{"compound": "YRh3", "space_group": "P63/mmc", "system": "(10-10) surface", "method": "r2SCAN+rVV10", "WF [eV]": 3.76}
{"compound": "(101̄0)-oriented trigonal Ti₆N surface", "space_group": "#162", "method": "r²SCAN", "WF [eV]": 3.27}
{"compound": "(101̄1)-oriented hexagonal Zr₅Sb₃S surface", "space_group": "#193", "method": "PBEsol", "WF [eV]": 3.77}
{"compound": "(111)-oriented orthorhombic YGe₂ surface", "space_group": "#63", "method": "r²SCAN", "WF [eV]": 3.78}
{"compound": "(221)-oriented orthorhombic Ag₄Cd₃Sn surface", "space_group": "#51", "method": "r²SCAN", "WF [eV]": 4.24}
{"compound": "(001)-oriented monoclinic LaAc₄Pt₄ surface", "space_group": "#12", "method": "r²SCAN", "WF [eV]": 2.61}
{"compound": "(110)-oriented tetragonal CuAu₆Zn₂ surface", "space_group": "#136", "method": "r²SCAN", "WF [eV]": 4.78}
{"compound": "(001)-oriented monoclinic Fe₃GaB surface", "space_group": "#12", "method": "r²SCAN", "WF [eV]": 4.61}
{"compound": "(110)-oriented cubic RuSi₂₆C₂₇ surface", "space_group": "#216", "method": "r²SCAN", "WF [eV]": 5.02}
{"compound": "(001)-oriented monoclinic GeIr₂O₆ surface", "space_group": "#12", "method": "r2SCAN+rVV10", "WF [eV]": 6.20}
{"compound": "Ta4NiAl", "space_group": "P4/nbm", "system": "(221) surface, no spin", "method": "r²SCAN", "WF [eV]": 4.14}
{"compound": "Pt2Si", "space_group": "I4/mmm", "system": "(112) surface", "method": "PBEsol", "WF [eV]": 5.27, "expt.": "Pt2Si (I4/mmm): work function 5.17 eV (photoemission in ultrahigh vacuum)"}
{"compound": "(113)-oriented tetragonal YZrRu₂ surface", "space_group": "#123", "method": "r2SCAN+rVV10", "WF [eV]": 3.47}
{"compound": "(001)-oriented monoclinic Ca₃CoC₄ surface", "space_group": "#12", "system": "non-spin-polarized", "method": "r²SCAN", "WF [eV]": 2.36}
{"compound": "(011̄5)-oriented rhombohedral ScFeCo₂ surface", "space_group": "#166", "method": "r²SCAN", "WF [eV]": 3.78}
{"compound": "(102)-oriented tetragonal Ca₂Pd₅P₂ surface", "space_group": "#123", "method": "r²SCAN", "WF [eV]": 3.84}
{"compound": "(101̄0)-oriented α-hafnium metal surface", "method": "r²SCAN", "WF [eV]": 3.88, "expt.": "Hf (P63/mmc): work function 3.53 eV (thermal work function, thermionic)"}
{"compound": "(100)-oriented orthorhombic AgAsSe surface", "space_group": "#62", "method": "r2SCAN+rVV10", "WF [eV]": 4.71}
{"compound": "(100)-oriented cubic Sc₃SeS₃ surface", "space_group": "#214", "method": "r²SCAN", "WF [eV]": 3.57}
{"compound": "(114)-oriented tetragonal NiCdIn₄ surface", "space_group": "#140", "system": "non-spin-polarized", "method": "r²SCAN", "WF [eV]": 4.14}
{"compound": "(114)-oriented tetragonal Ni₃Pt₄Ga surface", "space_group": "#139", "method": "r²SCAN", "WF [eV]": 4.99}
{"compound": "(121)-oriented orthorhombic Sc₅Si₄ surface", "space_group": "#62", "method": "r²SCAN", "WF [eV]": 2.74}
{"compound": "NdFe2SiC", "space_group": "Cmcm", "system": "(112) surface", "method": "r²SCAN", "WF [eV]": 3.70}
{"compound": "(101)-oriented tetragonal dihafnium silicide surface", "space_group": "#140", "method": "r²SCAN", "WF [eV]": 3.41}
{"compound": "(411)-oriented orthorhombic Gd₃Pd₄Si₄ surface", "space_group": "#71", "method": "r2SCAN+rVV10", "WF [eV]": 3.78}
{"compound": "(101)-oriented tetragonal Ti₄NbSiSb₂ surface", "space_group": "#140", "method": "r²SCAN", "WF [eV]": 3.82}
{"compound": "blue gold (AuIn₂)", "system": "(110) slab", "method": "r2SCAN+rVV10", "WF [eV]": 4.42}
{"compound": "(100)-oriented tetragonal Cu₃Au₂ surface", "space_group": "#83", "method": "r²SCAN", "WF [eV]": 4.70}
{"compound": "HfZrIr", "space_group": "Fmmm", "system": "(210) surface", "method": "r²SCAN", "WF [eV]": 3.64}
{"compound": "(101̄0)-oriented hexagonal V₅Si₃B surface", "space_group": "#193", "method": "r²SCAN", "WF [eV]": 4.74}
{"compound": "(112̄8)-oriented hexagonal Sc₂BiSe surface", "space_group": "#194", "method": "r²SCAN", "WF [eV]": 3.51}
{"compound": "(015)-oriented orthorhombic WIr₂ surface", "space_group": "#71", "method": "r²SCAN", "WF [eV]": 4.90}